Calculated properties

Co2NiSi6 [Immm], (100) surface, 5.7 Å film; GGA-PBE; vacuum work function 4.88 eV
Sn4As3 [R-3m], (10-11) face, 10.7 Å thin film; DFT-LDA; vacuum work function 4.61 eV
Ge2SSe, aluminum atom occupying a germanium lattice site (Al_Ge) (next to 2 S and 1 Se) in a sheet, 12.5% Al substitution; GGA-PBEsol (remark: doubtful); vacuum work function 3.42 eV
CsCl-type NiAl, (110) face, 12.3 Å thin film; GGA-PBEsol; vacuum work function 4.86 eV [experiment: work function 4.81 eV (CsCl structure (B2), (110) face, photoemission low-energy cutoff)]
AuIn2, (110) thin film, about 9 Å thick, with lithium in place of the outermost gold; GGA-PBEsol; vacuum work function 3.71 eV
vulcanite (CuTe) [Pmmn], free-standing 2D crystal, 2 ML; revPBE+D3(BJ); vacuum work function 4.30 eV
TaW, (100) thin film, around 11 Å in thickness; GGA-PBE; vacuum work function 4.05 eV
ScCoSi [Pnma], (010) face, 7.9 Å thin film; GGA-PBEsol; vacuum work function 4.19 eV
hcp Hf [P6_3/mmc], (10-10) face, 10.9 Å thin film; GGA-PBEsol; vacuum work function 3.97 eV [experiment: Hf (P63/mmc): work function 3.53 eV (Richardson plot, bulk metal, thermionic emission)]
IrTe2 [C2/m], (100) face, 10.1 Å thin film; optB88-vdW; vacuum work function 4.90 eV [experiment: IrTe2 (P-3m1): work function 5.3 eV (single crystal, (001) face, 298 K, photoemission secondary-electron edge)]
TiPdGe [P-62m], (10-10) face, 3.8 Å thin film; GGA-PBEsol; vacuum work function 4.44 eV
Co2FeAl [Fm-3m], (110) surface, 6.0 Å film; GGA-PBEsol; vacuum work function 4.89 eV
CoNiSi2 [Pmm2], (110) face, 8.6 Å thin film; r²SCAN (remark: doubtful); vacuum work function 4.95 eV
FeSi-type OsSi [P2_13], (001) face, 4.7 Å thin film; revPBE; vacuum work function 4.79 eV
MoTe2 [P21/m], sheet, 2 layers; PBE+D3(BJ); vacuum work function 4.43 eV [experiment: MoTe2 (1T' (monoclinic), P21/m): work function 4.5 eV (film, UPS)]
CoNiGeSi [Pmc2_1], (010) face, 17.8 Å thin film; GGA-PBE; vacuum work function 4.29 eV
Fe2SSe [P4mm], free-standing 2D crystal, 1-layer; DFT-LDA (remark: doubtful); vacuum work function 5.03 eV
PdNiGeSi [Pmn21], (010) surface, 17.2 Å film; GGA-PBE; vacuum work function 4.71 eV
ZrNbN2 [P-6m2], (11-20) face, 4.6 Å thin film; GGA-PBE; vacuum work function 3.65 eV
IrO2 [P4_2/mnm], (001) face, 7.9 Å thin film; GGA-PBE; vacuum work function 4.95 eV
Ni2Cu2Al3 [C2/m], (001) face, 11.7 Å thin film; GGA-PBE; vacuum work function 4.37 eV
HfZrTi2N4 [R-3m], (11-20) surface, 4.7 Å film; GGA-PBE; vacuum work function 3.27 eV
Zr2Zn, (100) thin film, about 8 Å thick, with cadmium in place of the outermost zinc; GGA-PBE; vacuum work function 3.44 eV
RuPt4 [Immm], (001) face, 20.7 Å thin film; GGA-PBEsol; vacuum work function 5.06 eV